Task: estimate the DFT (PBEsol) result for Hf2TiC3 in P-3m1, no. 164.
Answer: volume 11.5 Å3/atom

Task: estimate the rigid-ion Morse (force field) result for ordered Mg0.5Zn0.5O in P3m1, no. 156 (ordered, space group P3m1, 17% unlike pairs).
Answer: volume 11.8 Å3/atom

Q: What does DFT (PBE) give for ordered PbZr0.5Hf0.5O3 in Cm, no. 8?
A: The volume is 14.8 Å3/atom.

Task: estimate the DFT-LDA result for strontiofluorite (strontium fluoride).
Answer: volume 15.2 Å3/atom
When it is measured, the volume is 16.26 Å³/atom (diffraction).

Q: What does PET-OMAD-S (machine-learned potential) give for ordered Ge0.375Si0.625 in Amm2, no. 38?
A: The volume is 20.9 Å3/atom.

Q: What does DFT (PBE) give for α-yttrium?
A: The volume is 32.8 Å3/atom.
Experimentally, Y (P63/mmc) has a volume of 33.01 Å³/atom (diffraction).

Q: What does r2SCAN+D3(BJ) give for SrZrO2Se in P4/mmm, no. 123?
A: The volume is 18.8 Å3/atom.

Task: estimate the GFN1-xTB (tight binding) result for IrNi3Si8 in P4/mmm, no. 123.
Answer: volume 15.3 Å3/atom

Task: estimate the DFT (r2SCAN) result for zinc-blende Si0.5Ge0.5 in F-43m, no. 216 (biaxial ε_∥ = -1.5%, (001) plane).
Answer: volume 20.9 Å3/atom

Task: estimate the DFT (PBE) result for delta-tungsten mononitride.
Answer: volume 10.4 Å3/atom
As measured, it has a volume of 10.23 Å³/atom (diffraction).

Task: estimate the PBE+D3(BJ) result for ordered In0.5Ga0.5Se in P-6m2, no. 187.
Answer: volume 27.0 Å3/atom

Task: estimate the DFT (PBE) result for LiMgP in P4/nmm.
Answer: volume 18.9 Å3/atom

Task: estimate the DFT (PBE) result for B2 IrAl in Pm-3m.
Answer: volume 13.7 Å3/atom

Task: estimate the PET-MAD-S 1.6 (machine-learned potential) result for In3NAsSb in P3m1, no. 156.
Answer: volume 25.5 Å3/atom

Task: estimate the SevenNet-0 (machine-learned potential) result for Hf2ZrCN2 in C2, no. 5 (biaxial ε_∥ = -2.4%, (001) plane).
Answer: volume 11.9 Å3/atom

Task: estimate the PBE+D3(BJ) result for In5GaSe5S in P3m1, no. 156 (+3% [1-100] uniaxial strain).
Answer: volume 28.3 Å3/atom

Task: estimate the PET-OMAD-S+D3(BJ) (machine-learned potential) result for Sc2AlN3 in C2/m, no. 12 (ordered, space group C2/m, 44% unlike pairs).
Answer: volume 10.0 Å3/atom

Task: estimate the BLYP result for B1 zirconium nitride.
Answer: volume 12.6 Å3/atom
Experimentally, it has a volume of 11.99 Å³/atom (diffraction).

Task: estimate the PET-MAD-S 1.6+D3(BJ) (machine-learned potential) result for ordered Ge0.5Si0.5O2 in Cmmm, no. 65 (+1.5% [100] uniaxial strain).
Answer: volume 8.6 Å3/atom

Q: What does DFT (PBE) give for Ge5C in I-4m2, no. 119?
A: The volume is 19.7 Å3/atom.

Q: What does DFT (PBE) give for α-Zn3P2 in P42/nmc (+0.8% uniaxial strain along [100])?
A: The volume is 18.9 Å3/atom.
In the lab, unstrained Zn3P2 (P42/nmc) shows a volume of 18.59 Å³/atom (diffraction).

Task: estimate the DFT (PBEsol) result for Co3PtNi3 in R3m, no. 160 (-1% [0001] uniaxial strain).
Answer: volume 11.2 Å3/atom

Task: estimate the DFT (PBEsol) result for lanthanum dititanate pyrochlore.
Answer: volume 12.6 Å3/atom
Measurements on La2Ti2O7 (P21) find a volume of 12.65 Å³/atom (diffraction).

Task: estimate the r2SCAN+D3(BJ)-ATM result for gallium(II) sulfide in F-43m, no. 216.
Answer: volume 24.4 Å3/atom
Experiment gives GaS (P63/mmc) a volume of 21.57 Å³/atom (diffraction).